Task: estimate the SCAN result for Ta₇In (space group Cmmm, orthorhombic) (at 3 GPa).
Answer: density of states within about 0.2 eV of the Fermi level 0.758 states/eV per atom

Task: estimate the PBEsol+D3(BJ) result for C₄H₁₀N₂O₂ (space group Pnma, orthorhombic) (+1.6% biaxial strain in the (100) plane, other dimensions held).
Answer: electron effective mass 2.42 m_e

Q: What does HSE06 hybrid DFT give for CuAu-type NiPt (+3% shear strain between [001] and [100]) (remark: doubtful: the cells may be in different spin or electronic states, so their differences needn't come from the stated change)?
A: The density of states within about 0.2 eV of the Fermi level is 0.383 states/eV per atom, the spin polarisation near the Fermi level is -42.60 %, the largest spin moment on one atom is 1.378 μB, the energy relative to the unstrained cell is -10.07 meV/atom and the shear stress is 3.763 GPa.
Experiment gives unstrained Ni0.5Pt0.5 (alloy, Fm-3m) an ordered moment of 0.28 μB (for Ni, magnetic diffuse neutron scattering).

Task: estimate the BEEF-vdW result for Co₂NiAl (space group Fm-3m, cubic) (-0.8% uniaxial strain along [111]).
Answer: magnetic moment 0.66 μB/atom